Computed values

| formula | symmetry | lab value | functional | volume [Å³/atom] |
|---|---|---|---|---|
| Ge1 In1 Se3 | R-3, #148 | - | r2SCAN+rVV10 | 25.5 |
| As1 Cl3 | P212121, #19 | - | r2SCAN+rVV10 | 27.4 |
| Ni3Sn-type La3Al | - | - | r2SCAN+rVV10 | 30.4 |
| thallium bismuth fluoride Tl2BiF5 | C2, #5 | - | r2SCAN meta-GGA | 19.1 |
| O7 Se3 Zn2 | P1, #1 | - | r2SCAN+rVV10 | 15.3 |
| Re2 S1 Se3 | P-1, #2 | - | r2SCAN+rVV10 | 20.4 |
| barium iridium boride Ba2IrB | P21/c, #14 | - | DFT (PBE) | 30.5 |
| TiTa5AuGe | Pmm2 | - | r2SCAN meta-GGA | 17.2 |
| P1 Si1 Th2 | R-3m, #166 | - | r2SCAN meta-GGA | 26.6 |
| Ti-Cd compound Ti2Cd | I4/mmm, #139 | volume = 18.36 Å³/atom (diffraction) | r2SCAN meta-GGA | 18.2 |
| Al1 Ca1 Ge1 H1 | P3m1, #156 | - | HSE06 hybrid DFT | 17.8 |
| Na4MgCr3O12 | Cc | - | r2SCAN meta-GGA | 13.0 |
| lithium nickel ruthenium silicide Li2NiRu3Si2 | R3m, #160 | - | r2SCAN meta-GGA | 11.6 |
| 2H-MoS2 | P63/mmc | volume = 17.86 Å³/atom (diffraction) | r2SCAN+D4 | 18.2 |
| bismuth manganese telluride Bi2MnTe4 | R-3m, #166 | volume = 31.69 Å³/atom (diffraction) | r2SCAN+rVV10 | 32.0 |
| Lu2AgCuTe4 | P-4 | - | r2SCAN+rVV10 | 27.3 |